Within r2SCAN, La$_3$AgSiS$_7$ [P6$_3$, No. 173] (calculated at 600 K) is found to have a frequency below which heat is carried (50%) of 45 cm-1 and a frequency below which heat is carried (90%) of 94 cm-1.

BaSnSi₂O₆ [Cmcm] (at a temperature of 600 K) was studied in r2SCAN, where its lattice thermal conductivity (a) equals 2.1 W/(m K), its lattice thermal conductivity (b) equals 1.2 W/(m K) and its lattice thermal conductivity (c) equals 2.7 W/(m K).

Within r2SCAN and HSE06, Mg$_2$In$_3$TiS$_8$ [R$\bar{3}$m, No. 166] is found to have a strongest infrared line of 213 cm-1, a strongest infrared line's intensity of 1809 km/mol, a total infrared intensity of 6575 km/mol and a highest polar longitudinal frequency of 392 cm-1.

Within r2SCAN + spin-orbit coupling, p-type conduction in Na$_2$PtF$_6$ [P321, No. 150] (remark: The holes are so heavy that they may hop rather than move in bands, which the calculation assumes) is found to have a Seebeck coefficient at 900 K (doping 1e+18 per cm³) of 818 μV/K, a Seebeck coefficient at 900 K (doping 1e+19 per cm³) of 621 μV/K, a Seebeck coefficient at 900 K (doping 1e+20 per cm³) of 422 μV/K and a Seebeck coefficient at 900 K (doping 1e+21 per cm³) of 218 μV/K.

Co$_5$RhO$_8$ [R$\bar{3}$m, No. 166] (calculated at 600 K) was studied in r2SCAN+U, where its lattice thermal conductivity equals 24 W/(m K), its isotopically pure lattice thermal conductivity equals 24 W/(m K), its lattice thermal conductivity in 100 nm grains equals 13 W/(m K), its lattice thermal diffusivity equals 6.3 mm²/s, its isochoric heat capacity equals 3.82 MJ/(m³ K) and its heat capacity weighted anharmonic linewidth percent of frequency equals 0.88.

Experimentally, RbNdSe2 (R-3m) has a volume of 31.93 Å³/atom (153 K, diffraction). Within r2SCAN+rVV10, RbNdSe$_2$ [R$\bar{3}$m, No. 166] is found to have a volume of 32.2 Å³ per atom.

ZnInGaTeSe$_3$ [P1, No. 1] was studied in r2SCAN+rVV10, where its isochoric specific heat at 298 K equals 0.271 J/(g K).

Mn [P4132] was studied in r2SCAN (remark: without LO-TO splitting), where its top optical phonon equals 304 cm⁻¹.

Within r2SCAN, Ca$_2$ScGaS$_5$ [Cmc2$_1$, No. 36] is found to have a powder d of 5.20 pm/V, a largest d with pump and harmonic polarised alike of 7.71 pm/V and a Miller ratio of 0.048 pm/V.

LiAsSe2 [Cc] was studied in r2SCAN, where its elastic constant (C46) equals 0.0 GPa.

Within r2SCAN + spin-orbit coupling, holes in Cs3AuGe4 [Pmmn] (remark: The undoped crystal's own electrons and holes change the coefficient by 10 μV/K or more up to 10¹⁸ per cm³ at 900 K, and the second set's often at heavier doping and lower temperature too. Those values hang on the gap, and on giving electrons and holes the same relaxation time. r2SCAN usually makes a gap too narrow. HSE06 gives these bands a gap of 1.24 eV) is found to have a highest power factor over relaxation time (300 K) of 24 ×10¹⁰ W/(m K² s), a highest power factor over relaxation time (600 K) of 59 ×10¹⁰ W/(m K² s) and a highest power factor over relaxation time (900 K) of 90 ×10¹⁰ W/(m K² s).

NiSiO$_3$ [C2/c, No. 15] was studied in r2SCAN+U, where its rms displacement along one axis at 0 K (Ni) equals 0.040 Å, its rms displacement along one axis at 0 K (Si) equals 0.040 Å and its rms displacement along one axis at 0 K (O) equals 0.055 Å.

antifluorite K$_2$O (calculated at 300 K) was studied in r2SCAN, where its lattice thermal conductivity equals 3.9 W/(m K), its isotopically pure lattice thermal conductivity equals 3.9 W/(m K), its lattice thermal conductivity in 100 nm grains equals 3.3 W/(m K), its lattice thermal diffusivity equals 2.1 mm²/s, its isochoric heat capacity equals 1.82 MJ/(m³ K) and its heat capacity weighted anharmonic linewidth percent of frequency equals 7.4.

Electrons in the conduction band of PdPtS$_2$ [Pmmm, No. 47] was studied in r2SCAN + spin-orbit coupling (remark: The undoped crystal's own electrons and holes change the coefficient by 10 μV/K or more up to 10¹⁹ per cm³ at 300 K, up to 10²⁰ at 600 K and up to 10²⁰ at 900 K, and the second set's often at heavier doping and lower temperature too. Those values, of which some even have their sign reversed, hang on the gap, and on giving electrons and holes the same relaxation time. r2SCAN usually makes a gap too narrow. HSE06 gives these bands a gap of 0.96 eV), where its Seebeck coefficient at 900 K (doping 1e+18 per cm³) equals 2 μV/K, its Seebeck coefficient at 900 K (doping 1e+19 per cm³) equals -15 μV/K, its Seebeck coefficient at 900 K (doping 1e+20 per cm³) equals -132 μV/K and its Seebeck coefficient at 900 K (doping 1e+21 per cm³) equals -101 μV/K.

AgZnGaSe$_3$ [Cm, No. 8] was studied in r2SCAN and r2SCAN+rVV10, where its highest polar longitudinal frequency equals 289 cm-1.

Ag2HgGeTe3Se [Cm] was studied in r2SCAN+rVV10, where its energy of formation equals -0.12 eV per atom.

Within r2SCAN, MgGaO(BO3) [Pnma] (at 300 K) is found to have a median free path (heat carriers) of 36 nm, a median speed (heat carriers) of 3.8 km/s and a median lifetime (heat carriers) of 7.8 ps.

Within r2SCAN+rVV10, Al$_5$Sb$_3$Te$_3$ [Pmm2, No. 25] is found to have a calculated band gap of 1.17 eV.

laihunite (Fe$_3$Si$_2$O$_8$) (calculated at 600 K) was studied in r2SCAN+U, where its cubic forces at classical thermal displacements percent of harmonic equals 20, its four phonon percent of heat carrying phonons scattering equals 8 and its tunnelling percent of conductivity equals 20.

Within r2SCAN, Ca$_2$ScTaO$_6$ [P2$_1$/c, No. 14] (calculated at 600 K) is found to have a frequency below which heat is carried (50%) of 72 cm-1 and a frequency below which heat is carried (90%) of 269 cm-1.

K3Zn2F7 [I4/mmm] was studied in r2SCAN, where its highest polar longitudinal frequency equals 484 cm-1.

SiSe [Cmc21] (at 600 K) was studied in r2SCAN+rVV10, where its median free path (heat carriers) equals 10 nm, its median speed (heat carriers) equals 3.0 km/s and its median lifetime (heat carriers) equals 3.6 ps.

SrBi2O4 [C2/m] was studied in r2SCAN+rVV10, where its percent change of axes for 1 percent of volume (a) equals 0.36, its percent change of axes for 1 percent of volume (b) equals 0.07 and its percent change of axes for 1 percent of volume (c) equals 0.60.

Within r2SCAN, CuSc2B4O10 [P21/c] (at 600 K) is found to have a cubic forces at classical thermal displacements percent of harmonic of 15, a four phonon percent of heat carrying phonons scattering of 10 and a tunnelling percent of conductivity of 28.

Within r2SCAN, Cu$_2$GaAlS$_4$ [I$\bar{4}$2m, No. 121] is found to have a strongest Raman line of 331 cm-1, a strongest Raman line percent of area of 47, a strongest Raman line efficiency of 2200 ×10⁻⁹ per cm per sr, a total Raman efficiency of 4800 ×10⁻⁹ per cm per sr and a mean electronic permittivity of 6.59.

Within r2SCAN + spin-orbit coupling, electrons in the conduction band of alpha-quartz-type BeF$_2$ is found to have a Seebeck coefficient at 900 K (doping 1e+18 per cm³) of -580 μV/K, a Seebeck coefficient at 900 K (doping 1e+19 per cm³) of -383 μV/K and a Seebeck coefficient at 900 K (doping 1e+20 per cm³) of -194 μV/K.

Within r2SCAN+U, BaMn$_2$F$_6$ [P$\bar{3}$1m, No. 162] is found to have a net moment of 1.11 μB per atom.

Li$_2$ZnGeO$_4$ [Pc, No. 7] was studied in r2SCAN, where its largest shear thickness coupling k2 equals 10.3 %, its largest clamped film e31f equals 0.75 C/m² and its largest harvesting figure equals 8.2 GPa.

Within HSE06 + spin-orbit coupling, p-type conduction in Ba$_3$(BO$_3$)As [P6$_3$/mmc, No. 194] is found to have a Seebeck coefficient at 900 K (doping 1e+18 per cm³) of 712 μV/K, a Seebeck coefficient at 900 K (doping 1e+19 per cm³) of 514 μV/K, a Seebeck coefficient at 900 K (doping 1e+20 per cm³) of 314 μV/K and a Seebeck coefficient at 900 K (doping 1e+21 per cm³) of 110 μV/K.

Within r2SCAN+rVV10, chalcopyrite ZnSnSb$_2$ (calculated at 300 K) is found to have a frequency below which heat is carried (50%) of 34 cm-1 and a frequency below which heat is carried (90%) of 74 cm-1.

Within r2SCAN, SmPS [Pnma, No. 62] is found to have a rms displacement at 298 K (Sm, a) of 0.071 Å, a rms displacement at 298 K (Sm, b) of 0.069 Å, a rms displacement at 298 K (Sm, c) of 0.081 Å, a rms displacement at 298 K (P, a) of 0.084 Å, a rms displacement at 298 K (P, b) of 0.083 Å and a rms displacement at 298 K (P, c) of 0.083 Å.

Within r2SCAN and r2SCAN+rVV10, Ag$_2$Al$_2$Te$_3$S [C2, No. 5] (remark: signs depend on the cell's orientation) is found to have a Pockels coefficient (r61) of 1.62 pm/V and a Pockels coefficient (r22) of -0.37 pm/V.